Cs3ErY2Te6 (space group C2/m, monoclinic) | r2SCAN+rVV10 | cell volume per atom: 38.6 Å^3/atom
TlAlSi3O8 (space group P-1) | r2SCAN | cell volume per atom: 14.4 Å^3/atom
Ba3Pd3Sn (space group Cmcm, orthorhombic) | r2SCAN | cell volume per atom: 29.1 Å^3/atom
CaTaRh (space group P4/nmm) | r2SCAN | cell volume per atom: 23.3 Å^3/atom
RbTlSnSe3 (space group C2/m, monoclinic) | r2SCAN+rVV10 | cell volume per atom: 33.9 Å^3/atom
C2H2BF3IN (space group P2_1/c, monoclinic) | r2SCAN+rVV10 | cell volume per atom: 13.8 Å^3/atom; vs measured: volume = 14.87 Å³/atom (173 K, diffraction)
C6H20N2O9Pt (space group P-1, triclinic) | r2SCAN+rVV10 | cell volume per atom: 8.2 Å^3/atom; vs measured: volume = 8.39 Å³/atom (100 K, diffraction)
Mg8In3Bi2 (space group Cmmm, orthorhombic) | r2SCAN | cell volume per atom: 26.4 Å^3/atom
SrGdCuSe3 (space group Pnma, orthorhombic) | r2SCAN+rVV10 | cell volume per atom: 24.5 Å^3/atom
VAsTe4 (space group C2/m, monoclinic) | r2SCAN+rVV10 | cell volume per atom: 28.1 Å^3/atom
Dy3GaO6 (space group Cmc21) | r2SCAN | cell volume per atom: 13.2 Å^3/atom; vs measured: volume = 13.43 Å³/atom (diffraction)
FrLaS2 (space group P6_3/mmc, hexagonal) | r2SCAN+rVV10 | cell volume per atom: 33.0 Å^3/atom
KLiNpF6 (space group P-31c, trigonal) | r2SCAN | cell volume per atom: 17.1 Å^3/atom
Ba2SrReO6 (space group R-3, rhombohedral) | r2SCAN | cell volume per atom: 15.7 Å^3/atom
Ba12PtAu6 (space group R-3, rhombohedral) | r2SCAN | cell volume per atom: 43.5 Å^3/atom
MgHf2 (space group I4/mmm, tetragonal) | r2SCAN | cell volume per atom: 22.7 Å^3/atom